DFT results

At the r2SCAN level, Cu4P3S4 (No. 2) shows an average volume per atom of 18.2 Å^3/atom. At the r2SCAN+SOC level, Au3Cu (No. 139) shows an average volume per atom of 16.0 Å^3/atom. Measurements on Au3Cu (Pm-3m) find a volume of 15.58 Å³/atom (diffraction). At the rVV10 level, CS2 (P42/mnm) shows an average volume per atom of 25.5 Å^3/atom. At the LDA level, Au7Pb (Fm-3m) shows an average volume per atom of 17.7 Å^3/atom. At the MACE-MPA-0 (machine-learned potential) level, Rh2Al3 (No. 164) shows an average volume per atom of 15.7 Å^3/atom. According to sX-LDA, InSnSb (No. 216) has an average volume per atom of 29.9 Å^3/atom. At the PBEsol level, Ag2HgSiSeTe3 (No. 1) shows an average volume per atom of 29.0 Å^3/atom. According to LDA, Pb3Sn2Se2Te3 (No. 12) has an average volume per atom of 29.4 Å^3/atom.